First-principles data

Mn3Nb6O11 in P-3m1, No. 164 / r²SCAN+U / mean atomic volume: 12 Å³ per atom
MgxZn1−xSe (x = 0.489) in F-43m, No. 216, disordered solid solution / r²SCAN+rVV10 / mean atomic volume: 24 Å³ per atom
pyrite-type SiP2 in Pa-3, No. 205 / r²SCAN / mean atomic volume: 16 Å³ per atom [measured: volume 15.28 Å³/atom (diffraction)]
CaSn0.75Zr0.25O3 in Pnma, random alloy / r²SCAN / mean atomic volume: 13 Å³ per atom
ordered Hf0.25Ti0.75O2 in P-1, No. 2 / r²SCAN / mean atomic volume: 10 Å³ per atom
LaSc0.75Pd0.25O3 in Pnma, random alloy / r²SCAN / mean atomic volume: 13 Å³ per atom
PuSnOSe2 in P4/nmm, No. 129 / r²SCAN+rVV10 / mean atomic volume: 22 Å³ per atom
EuAuAs in P6_3/mmc, No. 194 / r²SCAN / mean atomic volume: 24 Å³ per atom
Sc5SiTe4 in I4/m, No. 87 / r²SCAN / mean atomic volume: 25 Å³ per atom
Mg4W2O9 in C2/c, No. 15 / r²SCAN+U / mean atomic volume: 11 Å³ per atom
Ag5Pb2O6 in P-31m, No. 162 / r²SCAN / mean atomic volume: 15 Å³ per atom [measured: volume 15.03 Å³/atom (diffraction)]
Ni0.5Fe0.5MoO4 in P2/c, random alloy / r²SCAN+U (remark: The cell didn't keep the structure that is given, since the atoms of one kind of site moved 0.09 Å together, so its values are those of a distorted form) / mean atomic volume: 11 Å³ per atom
(ZnxMg1−x)2PN3 (x = 0.75) in Cmc2_1, No. 36, disordered solid solution / r²SCAN / mean atomic volume: 11 Å³ per atom
CoF2 in Fm-3m, No. 225 / r²SCAN+U / mean atomic volume: 10 Å³ per atom [measured: CoF2 (P42/mnm): volume 11.69 Å³/atom (diffraction)]
Mo3Ge0.75Ga0.25 in Pm-3n, No. 223, disordered solid solution / r²SCAN / mean atomic volume: 15 Å³ per atom
CoGa0.5Zr0.5 in Pm-3m, random alloy / r²SCAN / mean atomic volume: 14 Å³ per atom
(BixRu1−x)2Te3 (x = 0.9585) in R-3m, No. 166, disordered solid solution / r²SCAN+rVV10 / mean atomic volume: 35 Å³ per atom
ZnSnSb1.792P0.208 in I-42d, random alloy / r²SCAN+rVV10 / mean atomic volume: 30 Å³ per atom
Sc3.75Al0.25C3 in I-43d, No. 220, disordered solid solution / r²SCAN / mean atomic volume: 13 Å³ per atom
Y0.967Ru0.033N in Fm-3m, random alloy / r²SCAN / mean atomic volume: 14 Å³ per atom
ZrC1−xNx (x = 0.5) in Fm-3m, No. 225, disordered solid solution / r²SCAN / mean atomic volume: 13 Å³ per atom
TiCrAlC in P6_3/mmc, No. 194, disordered solid solution / r²SCAN / mean atomic volume: 12 Å³ per atom
Y5Si0.75Sn2.25 in P6_3/mcm, No. 193, disordered solid solution / r²SCAN / mean atomic volume: 28 Å³ per atom
Ni2FeSe6 in C2/m, No. 12 / r²SCAN+rVV10 / mean atomic volume: 19 Å³ per atom